Task: estimate the PBEsol result for the point defect Sb_Ge (site 2 of 4) in Ge4Si3C (Pm, #6) (25% Sb).
Answer: DOS near E_F (about ±0.4 eV) 0.246 states/eV per atom

Q: What does PBEsol give for the point defect Ni_Co× in CoPtNi (I4mm, #107) (27-atom cell)?
A: The DOS near E_F (about ±0.4 eV) is 1.201 states/eV per atom, the spin polarization near E_F is -56.70 %, the total spin magnetic moment of the cell is 24.04 μ_B and the maximum atom-resolved spin moment is 1.828 μ_B.

Task: estimate the r2SCAN result for the point defect Ta_V (site 2 of 2) in V3CrO8 (Cmmm, #65) (1 in 6).
Answer: DOS near E_F (about ±0.4 eV) 0.277 states/eV per atom, spin polarization near E_F 99.55 %, total spin magnetic moment of the cell 10 μ_B and maximum atom-resolved spin moment 2.191 μ_B

Task: estimate the r2SCAN result for InGa6As2Sb5 (R3m, #160).
Answer: DOS near E_F (about ±0.4 eV) 0.040 states/eV per atom

Q: What does PBE give for the point defect P_O (3-fold site) in orthorhombic SrCuO2 (25% P)?
A: The DOS near E_F (about ±0.4 eV) is 0.276 states/eV per atom.

Task: estimate the PBEsol result for Cl substituting for Se in a sheet of HfNbSeSTe2 (1 in 6).
Answer: DOS near E_F (about ±0.4 eV) 0.401 states/eV per atom

Task: estimate the r2SCAN result for the point defect Si_N (next to 3 Al and 1 Ga) in Ga4AlN3P2 (Cm, #8) (1 in 9).
Answer: DOS near E_F (about ±0.4 eV) 0.105 states/eV per atom

Task: estimate the PBEsol result for Ba2ZrNbO6 (P4/mmm).
Answer: DOS near E_F (about ±0.4 eV) 0.196 states/eV per atom

Task: estimate the PBE result for TiRu2IrO8 (P2/m).
Answer: DOS near E_F (about ±0.4 eV) 0.595 states/eV per atom

Task: estimate the r2SCAN result for Al (Fm-3m).
Answer: DOS near E_F (about ±0.4 eV) 0.374 states/eV per atom, polycrystalline shear modulus in the Voigt-Reuss-Hill approximation 40.07 GPa, isotropic Young's modulus in the Voigt–Reuss–Hill (VRH) scheme 105.0 GPa, elastic constant C11 136.5 GPa, elastic constant C12 70.47 GPa and elastic constant C44 45.63 GPa
When it is measured, the shear modulus is 27 GPa (291 K), the Young's modulus is 70 GPa (bulk), the C11 is 105.6 GPa (single crystal, 298 K), the C12 is 60.41 GPa (single crystal, 300 K) and the C44 is 28.5 GPa (cubic, single crystal, 298 K).

Q: What does PBE give for Si substituting for Al (site 1 of 3) in RhNi5Al6 (P4/mmm) (16.7% Si)?
A: The DOS near E_F (about ±0.4 eV) is 0.379 states/eV per atom.

Task: estimate the r2SCAN result for a neutral Si vacancy in Sn2Ge5Si (R3m) (32-atom cell).
Answer: DOS near E_F (about ±0.4 eV) 0.174 states/eV per atom

Q: What does PBE give for the point defect V_Si× (site 2 of 2) in TaSiC2 (P3m1, #156) (under +1.5% of biaxial strain in the (0001) plane (on the ordered crystal's own axes), 32-atom cell)?
A: The DOS near E_F (about ±0.4 eV) is 0.294 states/eV per atom.

Q: What does r2SCAN give for WTiIr2O8 (Immm, #71)?
A: The DOS near E_F (about ±0.4 eV) is 0.274 states/eV per atom.

Q: What does WC give for the point defect As_Ge in SnGe (I-4m2, #119) (under +1.5% of biaxial strain in the (001) plane, 25% As)?
A: The DOS near E_F (about ±0.4 eV) is 0.324 states/eV per atom.

Task: estimate the r2SCAN result for the point defect O_C (site 1 of 8) in Hf2Ta3Nb3C8 (Cm, #8) (6.25% O).
Answer: DOS near E_F (about ±0.4 eV) 0.273 states/eV per atom